DFT results

1. AlBiO4 in I-4: DFT-PBEsol energy of formation -1.52 eV per atom
2. α-quartz silicon dioxide in P3₁21, +1.5% biaxial strain parallel to (0001), zero out-of-plane strain: PBE+D3(BJ) calculated smallest direct gap 7.010 eV [expt.: unstrained SiO2 (P42/mnm): optical gap 8.75 eV (single crystal, 290 K, optical absorption threshold)]
3. GaBNP in P-6m2: DFT (LDA) mean electron mass 0.20 electron masses
4. tetragonal lead titanium oxide, ε_[001] = -1.6%, uniaxial: PET-OMat-S (machine-learned potential) (remark: without LO-TO splitting) top optical phonon 747 cm⁻¹ [expt.: unstrained PbTiO3 (tetragonal, P4mm): highest zone-centre phonon 794 cm⁻¹ (single crystal, A1(LO3) mode, Raman)]
5. NbFe₆Sn₆ in P6/mmm: DFT-PBEsol density of states within about 0.4 eV of the Fermi level 0.812 states/eV per atom, spin polarisation near the Fermi level -40.04 %, largest spin moment on one atom 2.199 μB
6. MoP in P63/mmc: DFT (LDA) density of states within about 0.2 eV of the Fermi level 0.452 states/eV per atom
7. NbMo₂CrN₄ in P2/m, under biaxial strain of -1.5% in the (100) plane: AM05 net moment 0.00 μB per atom
8. ScBiSb₂S₆, ultrathin sheet: DFT-HSE06 calculated band gap 1.71 eV